Task: estimate the r2SCAN+U result for MgMoO$_{3}$(SeO$_{3}$) (space group #173).
Answer: V/N 14.3 Å³ per atom

Q: What does DFT-r2SCAN give for Pb$_{3}$TaSe$_{2}$ (space group #187) (NSP calculation)?
A: The V/N is 26.8 Å³ per atom.

Task: estimate the r2SCAN+rVV10 result for Cs$_{3}$Pt$_{2}$Sc$_{3}$S$_{10}$ (space group #8).
Answer: V/N 26.2 Å³ per atom

Task: estimate the DFT-r2SCAN result for Zr$_{2}$BeSiS (space group #187).
Answer: V/N 16.1 Å³ per atom

Q: What does r2SCAN+rVV10 give for Pb3(PF6)F5 (space group Amm2)?
A: The V/N is 14.2 Å³ per atom.

Q: What does r2SCAN+U give for Li$_{4}$VO$_{2}$F$_{3}$ (space group #12)?
A: The V/N is 8.5 Å³ per atom.

Task: estimate the DFT-r2SCAN result for BaMgS$_{2}$ (space group #19).
Answer: V/N 28.6 Å³ per atom

Q: What does r2SCAN+rVV10 give for CsK4Br5 (space group Immm)?
A: The V/N is 37.6 Å³ per atom.

Q: What does r2SCAN+rVV10 give for CaMg$_{4}$CdP$_{4}$ (space group #164)?
A: The V/N is 20.7 Å³ per atom.

Task: estimate the rev-vdW-DF2 result for aleksite (PbBi$_{2}$Te$_{2}$S$_{2}$).
Answer: V/N 30.2 Å³ per atom

Task: estimate the r2SCAN+rVV10 result for MgZr$_{2}$N (space group #164).
Answer: V/N 17.8 Å³ per atom

Q: What does DFT-r2SCAN give for Li$_{3}$AsF$_{6}$ (space group #2)?
A: The V/N is 11.3 Å³ per atom.

Q: What does r2SCAN+rVV10 give for SrAgAs (space group #194)?
A: The V/N is 24.4 Å³ per atom.
Measurements on it find a volume of 24.55 Å³/atom (diffraction).

Task: estimate the DFT-r2SCAN result for TiGe$_{2}$O$_{6}$ (space group #31).
Answer: V/N 9.7 Å³ per atom

Q: What does DFT-r2SCAN give for ordered Cu$_{3}$Ta$_{0.5}$Nb$_{0.5}$S$_{4}$ (space group #216)?
A: The V/N is 20.7 Å³ per atom.

Q: What does DFT-PBE give for NaGd$_{2}$F$_{7}$ (space group #12)?
A: The V/N is 13.5 Å³ per atom.

Task: estimate the DFT-r2SCAN result for Mn$_{2}$Rh$_{2}$Pd$_{2}$InSn (space group #166).
Answer: V/N 15.7 Å³ per atom

Q: What does r2SCAN+rVV10 give for Mn$_{2}$Ni$_{2}$Be (space group #139)?
A: The V/N is 10.8 Å³ per atom.

Task: estimate the r2SCAN+U result for Ca$_{3}$Fe$_{2}$Ge$_{3}$O$_{12}$ (space group #230).
Answer: V/N 11.7 Å³ per atom
In the lab, it shows a volume of 11.69 Å³/atom (300 K, diffraction).

Task: estimate the DFT-PBE result for LT-TiPtGe.
Answer: V/N 17.9 Å³ per atom

Task: estimate the DFT-r2SCAN result for Hf$_{2}$ReB$_{6}$ (space group #191).
Answer: V/N 9.4 Å³ per atom

Task: estimate the DFT-r2SCAN result for Y7Pt3 (space group P63mc).
Answer: V/N 27.0 Å³ per atom

Q: What does DFT-r2SCAN give for Ca$_{2}$YNbO$_{6}$ (space group #14)?
A: The V/N is 13.1 Å³ per atom.

Task: estimate the DFT-r2SCAN result for 10H-ZnS.
Answer: V/N 19.6 Å³ per atom
In experiments on it, the volume is 19.76 Å³/atom (10-layer polytype, diffraction).